{"formula": "Ni2Zr3CoSi3", "sg": "P3m1", "xc": "PBEsol", "average DOS within approximately ±0.2 eV of the Fermi level [states/eV per atom]": 0.570}
{"formula": "NbScS2Se2", "sg": "P3m1", "xc": "PBE", "average DOS within approximately ±0.2 eV of the Fermi level [states/eV per atom]": 0.929}
{"formula": "Cd2SeTe", "sg": "R-3m", "xc": "PBE", "average DOS within approximately ±0.2 eV of the Fermi level [states/eV per atom]": 0.311, "Fermi-surface average of vF [10⁵ m/s]": 4.469}
{"formula": "ReSSe", "case": "nanosheet", "xc": "MS2", "average DOS within approximately ±0.2 eV of the Fermi level [states/eV per atom]": 0.670}
{"formula": "Al3Ga3Ni2Pt2", "sg": "Pm", "case": "-1.5% biaxial strain in the (001) plane", "xc": "r²SCAN", "average DOS within approximately ±0.2 eV of the Fermi level [states/eV per atom]": 0.207}
{"formula": "Sn6LaCa", "sg": "P4/mmm", "xc": "PBE", "average DOS within approximately ±0.2 eV of the Fermi level [states/eV per atom]": 0.465}
{"formula": "SnAgNiSb", "sg": "Pmn2_1", "xc": "LDA", "average DOS within approximately ±0.2 eV of the Fermi level [states/eV per atom]": 0.531}
{"formula": "Os2HfMgC4", "sg": "P4mm", "xc": "LDA", "average DOS within approximately ±0.2 eV of the Fermi level [states/eV per atom]": 0.498}
{"formula": "beta-iron monoboride", "case": "-2.25% biaxial strain in the (001) plane", "xc": "revTPSS", "average DOS within approximately ±0.2 eV of the Fermi level [states/eV per atom]": 0.796, "degree of spin polarisation around EF [%]": -62.78, "highest spin magnetic moment among all atomic sites [μ_B]": 1.281, "experiment": "unstrained FeB (Pnma): ordered moment 1.1 μB (for Fe, 4 K, magnetisation)"}
{"formula": "PdCoFe", "sg": "P3m1", "xc": "revTPSS", "average DOS within approximately ±0.2 eV of the Fermi level [states/eV per atom]": 1.103, "Fermi-surface average of vF [10⁵ m/s]": 2.587, "degree of spin polarisation around EF [%]": -72.43, "highest spin magnetic moment among all atomic sites [μ_B]": 2.769}
{"formula": "SnSi3", "sg": "R-3m", "xc": "LDA", "average DOS within approximately ±0.2 eV of the Fermi level [states/eV per atom]": 0.502, "Fermi-surface average of vF [10⁵ m/s]": 7.811}
{"formula": "indium monobismuthide", "sg": "F-43m", "case": "-2.4% biaxial strain in the (110) plane, other dimensions held", "xc": "LDA", "remark": "doubtful", "average DOS within approximately ±0.2 eV of the Fermi level [states/eV per atom]": 0.121}
{"formula": "GeIn2S2Te2", "sg": "Imm2", "xc": "PBEsol", "average DOS within approximately ±0.2 eV of the Fermi level [states/eV per atom]": 0.289}
{"formula": "NiPt2Fe", "sg": "P4/mmm", "case": "+1% biaxial strain in the (110) plane", "xc": "r²SCAN", "average DOS within approximately ±0.2 eV of the Fermi level [states/eV per atom]": 0.562, "degree of spin polarisation around EF [%]": -49.79, "highest spin magnetic moment among all atomic sites [μ_B]": 3.466}
{"formula": "NiBNP", "sg": "P-6m2", "case": "-1.2% biaxial strain in the (0001) plane", "xc": "LDA", "average DOS within approximately ±0.2 eV of the Fermi level [states/eV per atom]": 0.511, "strain energy [meV/atom]": 7.527, "average in-plane stress (tensile positive) [GPa]": -8.124}
{"formula": "V2W3N5", "sg": "P-6m2", "xc": "PBE", "average DOS within approximately ±0.2 eV of the Fermi level [states/eV per atom]": 0.382}
{"formula": "TaCrN2", "sg": "P-6m2", "case": "at 6 GPa", "xc": "AM05", "average DOS within approximately ±0.2 eV of the Fermi level [states/eV per atom]": 0.652, "Fermi-surface average of vF [10⁵ m/s]": 2.193, "degree of spin polarisation around EF [%]": 51.60, "highest spin magnetic moment among all atomic sites [μ_B]": 0.676}
{"formula": "HfCdRb2Se4", "sg": "P-6m2", "case": "+0.75% biaxial strain in the (0001) plane", "xc": "PBE", "remark": "doubtful", "average DOS within approximately ±0.2 eV of the Fermi level [states/eV per atom]": 0.559}
{"formula": "FeMn", "sg": "P4/mmm", "xc": "PBE", "remark": "doubtful", "average DOS within approximately ±0.2 eV of the Fermi level [states/eV per atom]": 1.505, "Fermi-surface average of vF [10⁵ m/s]": 3.282}
{"formula": "RbCuMnN2", "sg": "P-4m2", "case": "at 4.5 GPa", "xc": "PBE", "average DOS within approximately ±0.2 eV of the Fermi level [states/eV per atom]": 0.427, "degree of spin polarisation around EF [%]": 71.14, "highest spin magnetic moment among all atomic sites [μ_B]": 2.557}
{"formula": "WMoO4", "sg": "Cmmm", "case": "at 8 GPa", "xc": "WC", "average DOS within approximately ±0.2 eV of the Fermi level [states/eV per atom]": 0.273}
{"formula": "TlH", "sg": "Fm-3m", "xc": "PBE", "average DOS within approximately ±0.2 eV of the Fermi level [states/eV per atom]": 0.241, "Fermi-surface average of vF [10⁵ m/s]": 11.30}
{"formula": "Ni2InBi", "sg": "Pmn21", "case": "+4.5% biaxial strain in the (010) plane", "xc": "PBE", "average DOS within approximately ±0.2 eV of the Fermi level [states/eV per atom]": 0.610, "strain energy [meV/atom]": 17.68, "average in-plane stress (tensile positive) [GPa]": 3.565}
{"formula": "HfVS4", "case": "sheet, on the lattice of HfVSe4", "xc": "LDA", "average DOS within approximately ±0.2 eV of the Fermi level [states/eV per atom]": 0.612, "degree of spin polarisation around EF [%]": 97.85, "highest spin magnetic moment among all atomic sites [μ_B]": 1.069}